## Y₆GaSb₂ (yttrium gallium antimonide) (P31m)
GGA-PBEsol results
N(E) within ~0.4 eV of EF: 1.381 states/eV per atom

## Ca5InSi2 (Fmmm), neutral Si interstitial, 32-atom cell, from the pure elements
PET-OMat-S (machine-learned potential) results
ΔEf: 0.36 eV

## ordered Si₀.₅Sn₀.₅ (Cm)
BLYP results
N(E) within ~0.4 eV of EF: 0.084 states/eV per atom

## CoRu2PtNi3 (Imm2)
GGA-PBEsol results
volume: 12.0 Å^3/atom

## ScNbO4 (C2/m), (110) surface, 11.1 Å film
GGA-PBEsol results
computed energy gap: 3.41 eV
experiment: bulk ScNbO4 (monoclinic wolframite-type, P2/c): band gap = 4.8 eV (powder, UV-vis diffuse reflectance)

## Rh-Ni-Zn compound Rh₂NiZn₃ (P-3m1), (10-10) surface plane, 3.6 Å slab
HSE06 hybrid DFT results
computed energy gap: 0.00 eV

## YbRu2Si2 (I4/mmm), (100) surface, 6.2 Å film
HSEsol results
remark: doubtful
N(E) within ~0.2 eV of EF: 0.400 states/eV per atom

## Mg-Hf-In compound Mg₃HfIn₄ (C2/m)
r2SCAN meta-GGA results
N(E) within ~0.4 eV of EF: 0.434 states/eV per atom

## HfSnS₄ (hafnium tin sulfide) (P2₁/m), isolated sheet, 1 monolayer
SCAN results
ionization energy: 6.90 eV

## Ca-La-Zn-In compound CaLaZnIn (F-43m)
GGA-PBEsol results
N(E) within ~0.4 eV of EF: 0.620 states/eV per atom

## MgTaGe (magnesium tantalum germanide), slab cut parallel to the (001) plane, approximately 14 Å thick, indexed in the ordered unit cell, with Al on the outermost Mg sites
PBEsol+SOC results
vacuum work function: 4.49 eV

## NbW3S7Te (P3m1), neutral Nb interstitial, 36-atom cell
BEEF-vdW results
N(E) within ~0.4 eV of EF: 0.368 states/eV per atom

## Ba-Pt-Ga compound BaPtGa₃ (I4mm), (100) surface plane, 8.9 Å slab
r2SCAN meta-GGA results
remark: doubtful
N(E) within ~0.2 eV of EF: 0.489 states/eV per atom

## Mo-Al compound Mo₄Al₃ (I4/mmm), neutral missing Mo atom (next to 6 Al and 8 Mo), aluminum-rich, 35 atoms/cell
HSE06 hybrid DFT results
remark: doubtful: it includes the strain energy of another functional's geometry
ΔEf: 3.02 eV

## Pt-Ni-Cu compound PtNi₂Cu₃ (P-6m2), (11-20) surface plane, 7.7 Å slab
r2SCAN meta-GGA results
magnetic moment: 0.15 μB/atom

## Al3 Ga1 S2 Se2 Te2 (P1)
r2SCAN meta-GGA results
remark: doubtful: two programs disagree under PBEsol
volume: 27.3 Å^3/atom

## Mg-Pt-Ni compound MgPt₂Ni (P4/mmm), neutral missing Ni atom, 32-atom supercell, referenced to the pure elements
r2SCAN meta-GGA results
ΔEf: 1.05 eV

## InGa₅AlSb₇ (indium gallium aluminum antimonide) (Cm), neutral interstitial Al, 28-atom supercell, referenced to the pure elements
vdW-DF-cx results
remark: doubtful: it includes the strain energy of another functional's geometry
ΔEf: 1.79 eV

## Ru3Ga (P63/mmc)
r2SCAN meta-GGA results
crystal density: 11.30 g/cm³
average nearest-neighbor distance ⟨dNN⟩: 2.645 angstrom
unit cell dimension a: 5.415 angstrom
unit cell dimension c: 4.314 angstrom
mean interatomic distance between gallium and its 12 nearest neighbouring atoms: 2.676 angstrom

## Ra₂AuO₃ (radium gold oxide) (Immm), (100) surface plane, 7.7 Å slab
GGA-PBEsol results
specific surface energy: 0.76 J/m²

## C3 O2 Zr6 (C2/m)
HSE06 hybrid DFT results
remark: doubtful: it includes the strain energy of another functional's geometry
heat of formation: -1.66 eV/atom

## Cs₅CuSb₂ (cesium copper antimonide) (R-3m)
HSEsol results
computed Eg (direct): 1.780 eV

## BaSrSn₂N₄ (barium strontium tin nitride) (I-4)
GGA-PBEsol results
K0: 87 GPa

## Cs2 Ge3 Te5(010) slab (C2/m), 4.3 Å slab
HISS results
computed energy gap: 1.16 eV